Computed values

| Formula | Space group | Case | Functional | Remark | Result | measured |
|---|---|---|---|---|---|---|
| AgHfRbTe3 | P2_1/m | - | G0W0@r2SCAN (with r2SCAN's spin-orbit coupling added) | - | theoretical lowest direct G₀W₀ quasiparticle gap including SOC 0.95 eV; theoretical difference between the direct and fundamental band gaps (G0W0+SOC) 0.04 eV | - |
| Nb5Ta | Cmmm | - | DFT-r2SCAN | - | modulus of elasticity in shear 32 GPa; E-modulus 91 GPa | - |
| C3Ta2V2 | C2/m | - | DFT-r2SCAN | - | bulk elastic modulus 249 GPa | - |
| N2V3 | Pmn2_1 | (012) slab | DFT-r2SCAN | - | surface formation energy 2.6 J/m2 | - |
| NiSn2 | Fm-3m | (211) slab, no spin | DFT-r2SCAN | - | electron work function 4.5 eV | - |
| GeMg6O8 | Fm-3m | - | QSGW | - | minimum direct band gap (QSGW) 9.07 eV | - |
| FeGa3 | P4_2/mnm | - | PBEsol+DMFT at 600 K with a fixed double counting, paramagnetic | - | E_g (DMFT, paramagnetic) 0.4 eV; highest DMFT-calculated instantaneous local moment along the quantization axis 1.68 μ_B; largest long-lived local moment along one axis in paramagnetic DMFT 0.00 μ_B | - |
| Fe2O9S2 | C2/m | - | r2SCAN+U | - | theoretical band-gap energy 3.1 eV | - |
| Co5Sn7 | I4mm | - | DFT-r2SCAN | - | crystal density 8.80 g/cm^3; E_compound − E_competing phases 80 meV atom⁻¹; cohesion energy 3.79 eV atom⁻¹; DOS at E_F 0.41 per eV per atom | - |
| C6H4BO2Br | C2/c | - | diffusion Monte Carlo on cohesion (with LDA's fixed nodes) | - | diffusion Monte Carlo cohesive energy 5.29 eV atom⁻¹ | - |
| P3Sr | C2/m | - | r2SCAN+rVV10 | - | formation energy -0.8 eV atom⁻¹ | - |
| AgAsCa | P-62m | - | DFT-r2SCAN | - | crystal density 5.78 g/cm^3; E_compound − E_competing phases -44 meV atom⁻¹; cohesion energy 3.51 eV atom⁻¹; DOS at E_F 0.00 per eV per atom | - |
| In2SSe2 | I4_1md | - | the RPA on formation and cohesion (on r2SCAN's orbitals) | from fcc In | compound formation energy from RPA total energies -0.601 eV atom⁻¹ | - |
| HfTe4 | P4/mcc | - | r2SCAN+rVV10 | - | crystal density 7.31 g/cm^3; E_compound − E_competing phases 20 meV atom⁻¹; cohesion energy 3.92 eV atom⁻¹; DOS at E_F 0.20 per eV per atom | - |
| KBaI3 | R3c | - | r2SCAN+rVV10 | - | modulus of elasticity in shear 3 GPa; E-modulus 8 GPa | - |
| Co2RhS4 | Imma | (110) slab | DFT-r2SCAN | - | surface formation energy 0.9 J/m2 | - |
| Mg4HgS5 | I4/m | (130) surface | DFT-r2SCAN | - | E_vac − E_VBM 5.3 eV | - |
| F4Li4Ni3O3 | I4/mmm | - | r2SCAN+U | - | magnetic moment per atom 0.0 μB per atom | - |
| Fe13Rh3 | P4/mmm | (101) slab | DFT-r2SCAN | - | surface formation energy 2.4 J/m2 | - |
| CuLiO | I4/mmm | - | DFT-r2SCAN | - | modulus of elasticity in shear 36 GPa; E-modulus 93 GPa | - |
| BaNiSn3 | I4mm | - | DFT-r2SCAN | - | formation energy -0.5 eV atom⁻¹ | - |
| CaMoO4 | F-43m | - | DFT-r2SCAN | - | mean atomic volume 32 Å³ per atom | CaMoO4 (I41/a): volume = 12.99 Å³/atom (298 K, diffraction) |
| H8K2Mg3 | C2/m | - | DFT-r2SCAN | the crystal is unstable | ΔE for H2 release 0.35 eV per molecule | - |
| Ruddlesden-Popper O4Sr2Zr | - | - | diffusion Monte Carlo on cohesion (with LDA's fixed nodes, against r2SCAN+rVV10) | - | DMC correction to E_coh -0.15 eV atom⁻¹ | - |
| Co3Pd | P6_3/mmc | - | DFT-r2SCAN | - | modulus of elasticity in shear 79 GPa; E-modulus 210 GPa | - |
| As3Be2PSn2 | C2 | - | DFT-r2SCAN | - | crystal density 4.91 g/cm^3; E_compound − E_competing phases 3 meV atom⁻¹; cohesion energy 3.52 eV atom⁻¹ | - |
| α-cristobalite GeO2 | P4_12_12 | - | AFQMC on cohesion (with the RPA's size correction) | - | AFQMC atomization energy per atom 4.971 eV atom⁻¹; proportion of the cohesion energy arising from correlation effects 40 % | GeO2 (phase not stated): cohesive energy = 340.9 kcal/mol (atomization energy per formula unit) |
| S3Y2 | C2/m | - | DFT-r2SCAN | - | formation energy -2.4 eV atom⁻¹ | S3Y2 (P21/m): formation enthalpy = -1180 kJ/mol, or -2.446 eV/atom (298 K) |
| In5O12Y3 | Ia-3d | - | G0W0@r2SCAN | - | lowest direct E_g^QP (G0W0 from r2SCAN) 3.90 eV; energy difference between the lowest direct and fundamental quasiparticle gaps (G₀W₀, r²SCAN starting point) 0.00 eV | - |
| B6Mn5 | Cmmm | - | revTPSS | - | mean atomic volume 8 Å³ per atom | - |
| CrFeO6Te | P4_2nm | - | DFT-HSE06 | - | theoretical minimum direct band gap 2.85 eV; theoretical band gap in the presence of spin-orbit coupling 2.85 eV | - |
| Ba2BrH3 | P-3m1 | - | diffusion Monte Carlo on cohesion (with LDA's fixed nodes, against r2SCAN) | - | DMC correction to E_coh 0.09 eV atom⁻¹ | - |